{"formula": "AuCu3S2", "sg": "R32, no. 155", "case": "[0001] axis strained uniaxially by +1.5%", "xc": "HSE06", "calculated band gap [eV]": 1.77}
{"formula": "Hf2La2O5Se2", "sg": "I4/mmm, no. 139", "case": "biaxially strained by +1.5% in the (001) plane", "xc": "HSE06", "calculated band gap [eV]": 2.97}
{"formula": "rosiaite-type lead metaantimonate", "case": "[1-100] axis strained uniaxially by +1.5%", "observed": "PbSb2O6 (P-31m): optical gap 3.54 eV (taking the edge as indirect, at an unstated temperature, by diffuse reflectance, on a powder)", "xc": "HSE06@PBE", "calculated band gap [eV]": 2.99}
{"formula": "cubic CaSiO3 perovskite", "sg": "Pm-3m", "case": "-2.25% biaxial strain in the (001) plane, other dimensions held", "xc": "PBEsol", "calculated band gap [eV]": 4.64}
{"formula": "Al3Pu", "sg": "Pm-3m, no. 221", "xc": "HISS", "remark": "not the ground state", "calculated band gap [eV]": 0.00}
{"formula": "La2ScTe", "sg": "Cmme", "case": "on the lattice of La2BiTe", "xc": "HSE06", "calculated band gap [eV]": 0.00}
{"formula": "Cu2GeS2Te", "sg": "Imm2, no. 44", "xc": "PBEsol", "remark": "doubtful: the gap is so narrow that the bands may be crossed or inverted", "calculated band gap [eV]": 0.08}
{"formula": "Cu2ZrS3", "sg": "Cc", "xc": "HSE06", "calculated band gap [eV]": 1.59}
{"formula": "CoPdSi2", "sg": "Pmc21, no. 26", "xc": "LAK", "calculated band gap [eV]": 0.00}
{"formula": "Co2Hf3Ni3", "sg": "P-62m, no. 189", "xc": "PBEsol", "calculated band gap [eV]": 0.00}
{"formula": "Pb4Se3Te", "sg": "Cmmm, no. 65", "xc": "HSE06", "calculated band gap [eV]": 0.54}
{"formula": "Li2MnSe4Si", "sg": "I-42m, no. 121", "case": "biaxially strained by +1.5% in the (001) plane", "xc": "r²SCANh", "calculated band gap [eV]": 2.94}